DFT results

CaH7Ni5 (P63mc, #186) by r²SCAN (remark: the magnetic order is undecided) → largest atom-resolved magnetic moment 0.18 Bohr magnetons, magnetic polarization J 0.02 T, magnitude of the spin polarization at the Fermi level 8 %, ferromagnetic stabilization energy relative to the lowest competing magnetic order 1 meV per magnetic atom
Ba2Mg3O5 (Pmmn) by r²SCAN+rVV10 → calculated band gap 3.3 eV
Sc6Ni8Ru8Si7 (Fm-3m) by r²SCAN → elastic shear modulus 88 GPa, E 228 GPa
V3PtC2 (P63/mmc) by the RPA on the bulk modulus (on r²SCAN's orbitals) → bulk modulus K calculated within the RPA 256 GPa
Ni2O5Y2 (Pmc21, #26) by PET-OMat, harmonic, on a structure that the potential relaxed and DFT didn't → lowest Γ-point optical phonon frequency from a machine-learned potential (negative if imaginary) 26 cm⁻¹, highest Γ-point phonon frequency without LO-TO splitting (machine-learning potential) 596 cm⁻¹, minimum phonon frequency over cell-doubling q-points with a machine-learned interatomic potential (negative values denote imaginary frequencies) 12 cm⁻¹, most negative phonon frequency (MLIP, 0 if no imaginary modes) 0 cm⁻¹, upper limit of the phonon spectrum predicted by an ML potential 629 cm⁻¹, ⟨ωph⟩ (ML potential) 296 cm⁻¹
Al2O4V (Imma, #74), double counting: following, bands: pbesol, kelvin: 600 by PBEsol+DMFT at 600 K → proportion of the DMFT states at the poorer bandgap edge belonging to one kind of magnetic ion 0.00 %
GeNiO5Ru (P-1, #2) by r²SCAN+U → formation energy per atom -1.4 eV/atom
AlCaO2 (P-1, #2) by r²SCAN → average volume per atom 13 Å^3/atom
CoGeMoSe6 (P21/c, #14) by r²SCAN+rVV10 → ρ 5.52 g/cc, E_hull (compound itself excluded from the hull) 58 meV atom⁻¹, cohesive energy 3.89 eV/atom, electronic DOS g(EF) 0.21 per eV per atom
Al5Be2GaN10Si2 (P21, #4), (101) face by r²SCAN → γ_surf 1.9 J/m²
epsilon-Al8Fe5 by r²SCAN → formation energy per atom -0.2 eV/atom
Co6CrSi2Ti3 (P3m1, #156), double counting: fixed, bands: pbesol, kelvin: 600 by PBEsol+DMFT at 600 K with a fixed double counting, paramagnetic → Eg (DMFT, paramagnetic) 0.0 eV, DMFT local moment m_loc on long timescales 3.16 Bohr magnetons, instantaneous on-site magnetic moment m_inst (DMFT) 3.5 Bohr magnetons
Tc3Mn4Os (Pm), (010) surface by r²SCAN → γ_surf 2.1 J/m²
NiO4Sc2 (Pnma, #62) by r²SCAN+U → calculated band gap 2.9 eV
BeFeIr2 (Fm-3m, #225) by r²SCAN → average volume per atom 12 Å^3/atom
AgCuS (Cmcm, #63) by r²SCAN+rVV10 → calculated lowest direct bandgap 0.50 eV; vs expt.: AgCuS (room-temperature orthorhombic (beta), Cmc21): band gap = 1.25 eV (powder, 300 K, diffuse reflectance)